DFT results

With r2SCAN+rVV10, we obtain for HgZnS2 (I-42d) a net magnetic moment of 0.00 μB per atom.
With r2SCAN+rVV10, we obtain for defect chalcopyrite HgIn2Te4 (I-4) a static dielectric constant of 13.9. In the lab, HgIn2Te4 (defect stannite, I-42m) shows a static permittivity of 9.64 (single crystal, along c, 300 K, infrared reflectivity).
Calculations on 1T-SSeTi with hybrid DFT (HSE06) yield a theoretical least direct gap of 0.68 eV.
With DD-r2SCANH with spin-orbit coupling, we obtain for Ba3Pb5S8 (P1) an excess of the least direct gap over the band gap by DD-r2SCANH of 0.00 eV.
Calculations on Bi2OPbS3 (P4/nmm) with r2SCAN+rVV10 yield a volume of 22.7 Å³ per atom.
With DFT (r2SCAN), we obtain for C3PtSr (P6/mmm) a logarithmic mean energy of the phonons that couple in r2SCAN of 47.4 meV and a product of λ and the phonons' mean square energy in r2SCAN of 2975 meV².
With DFT (r2SCAN), we obtain for CaF6Sn2 (Pnnm) a volume of 18.8 Å³ per atom. As measured, CaF6Sn2 (P-1) has a volume of 16.73 Å³/atom (diffraction).
With r2SCAN+rVV10, we obtain for O2Tl3Y2 (P4/nmm) a volume of 21.2 Å³ per atom.
Calculations on GeMo (P2_13) with DFT (r2SCAN) yield a volume of 15.3 Å³ per atom.
Calculations on Ag3C6IrN6 (Cm) (without spin polarization) with DFT (r2SCAN) yield a volume of 21.2 Å³ per atom.
With DFT (r2SCAN), we obtain for BBiF6 (P1) an electronic permittivity of 2.51, a lowest optical vibration at Γ of 72 cm⁻¹, a highest vibration at Γ, with the longitudinal shift of 1209 cm⁻¹, a total width of the hyperbolic ranges of 557 cm⁻¹ and a lowest polar vibration of 72 cm⁻¹.
With DFT (r2SCAN), we obtain for Rb2CaH4 (I4/mmm) a density of 2.41 g/cm³, an energy above competing phases of 4 meV/atom and a cohesive energy of 2.28 eV/atom.
Calculations on In2S4Zn (P2_1/m) with r2SCAN+rVV10 yield a volume of 22.9 Å³ per atom. In experiments on In2S4Zn (R3m), the volume is 22.90 Å³/atom (diffraction).
Calculations on As2Mg6O21V4 (C2/m) with DFT (r2SCAN) yield a volume of 12.0 Å³ per atom.
With DFT (r2SCAN), we obtain for RaPoO3 (R3c) an electronic permittivity by r2SCAN of 5.02.
With DFT (r2SCAN), we obtain for BaO5Ti2 (C2) a shear modulus of 70 GPa and a Young's modulus of 180 GPa.